Calculations on rhombohedral KNbO3 (R3m) with MACE-MPA-0+D3(BJ) (machine-learned potential) yield an atomic volume of 13.4 Å3/atom. As measured, KNbO3 (P4mm) has a volume of 12.98 Å³/atom (diffraction).
Calculations on Ga3AlO6 (R32) (R32 order with 50% unlike pairs) with GFN1-xTB (tight binding) yield an atomic volume of 10.3 Å3/atom.
Calculations on rhombohedral In2Ga3Sb5 (R3m) with PW91 yield an atomic volume of 33.0 Å3/atom.
With PBE+D3(BJ), we obtain for Hf3ZrS3Se5 (P3m1) (+3.6% biaxial strain in the (0001) plane) an atomic volume of 24.5 Å3/atom.
Calculations on trigonal Mg3SSeTe (P3m1) (uniaxially strained by -1% along [11-20]) with CHGNet 0.3.0 (machine-learned potential) yield an atomic volume of 27.8 Å3/atom.
Calculations on monoclinic RhCu2Al6 (C2/m) (at a pressure of 5 GPa) with DFT-r2SCAN yield an atomic volume of 15.6 Å3/atom.
With DFT-r2SCAN, we obtain for tetragonal CuIn4 (I4/mmm) an atomic volume of 22.6 Å3/atom.
Calculations on hexagonal Mn3Fe3Sn2 (P-6m2) with MACE-MPA-0 (machine-learned potential) yield an atomic volume of 14.4 Å3/atom.
Calculations on monoclinic Pt2GeSi (P21/m) with DFT-PBE yield an atomic volume of 16.2 Å3/atom.
With DFT-PBE, we obtain for RuNiAl2 (Fm-3m) an atomic volume of 12.8 Å3/atom.
With DFT-r2SCAN, we obtain for tetragonal Pd4FePt3 (I4/mmm) an atomic volume of 14.8 Å3/atom.
Calculations on BaAl2ZrO6 (P4/mmm) with DFT-PBE yield an atomic volume of 10.8 Å3/atom.